Calculations on SiSn (space group F-43m) (at 2 GPa) with HSEsol yield a computed lowest direct bandgap of 1.552 eV. With r²SCAN, we obtain for NaNiO2 (space group Cmcm) (spins ferromagnetic) a spin polarization near the Fermi level of 99.23 % and a max. atomic spin moment m_s of 0.849 μB. As measured, NaNiO2 (monoclinic Jahn-Teller distorted layered structure, C2/m) has an ordered moment of 1 μB (powder, for Ni, neutron diffraction). With MACE-MPA-0 (machine-learned potential), we obtain for orthorhombic ordered GaAs0.5Sb0.5 (space group Pmm2) (+2.4% (100) biaxial strain, out-of-plane dimension fixed) an elastic strain energy of 11.37 meV per atom and an avg. in-plane stress (+ = tension) of 2.696 GPa. Calculations on cubic MgLiSn (space group F-43m) with PET-OMAD-S (machine-learned potential) yield a mean atomic volume of 21.5 A^3/atom. Calculations on monoclinic W3MoS2Se6 (space group Pm) (-1.5% [010] uniaxial strain) with GFN1-xTB (tight binding) yield a mean atomic volume of 18.3 A^3/atom. Calculations on monoclinic ZrGeSi2O8 (space group Pm) with rigid-ion Morse (force field) yield a mean atomic volume of 9.7 A^3/atom. Calculations on NaCl-type yttrium arsenide with r²SCAN yield a mean atomic volume of 24.7 A^3/atom. Experimentally, it has a volume of 24.21 Å³/atom (diffraction). Calculations on monoclinic Y6ScInN8 (space group C2/m) (-2.4% [001] uniaxial strain) with DFT-LDA yield a maximum first-shell bond length around nitrogen of 2.414 Å and a mean ε_trans of 0.588 %. Calculations on monoclinic Ta3WC4 (space group C2/m) (ε_biax = +1.5% in the (001) plane) with GGA-PBE yield a mean atomic volume of 11.3 A^3/atom. Calculations on tetragonal Rb2NiO2 (space group I4/mmm) with GGA-PBE (remark: doubtful: it includes the strain energy of another functional's geometry) yield a formation energy from the elements of -1.12 eV/atom. Calculations on TiSiO4 (space group Cmmm) with GGA-PBEsol yield a m_e* of 0.81 m_0. Calculations on hexagonal boron antimonide (space group P63/mmc) with rev-vdW-DF2 yield a mean atomic volume of 23.0 A^3/atom. Calculations on ZnSiN2 (space group P-6m2) with PBE+D3(BJ) yield a density of states N(E) averaged over approximately E_F ± 0.2 eV of 0.273 states/eV per atom and a Fermi-surface average of v_F of 5.114 10⁵ m/s. Calculations on hexagonal iron monoantimonide (space group P63/mmc) (AFM, alternating (10-10) planes) with GGA-PBE yield a mean atomic volume of 17.7 A^3/atom. Calculations on rhombohedral PbSnS2 (space group R-3m) with GGA-PBE yield a formation energy from the elements of -0.48 eV/atom. Calculations on tetragonal AgCoSn (space group I4/mmm) with GGA-PBE yield a magnetization M of 0.17 μB per atom.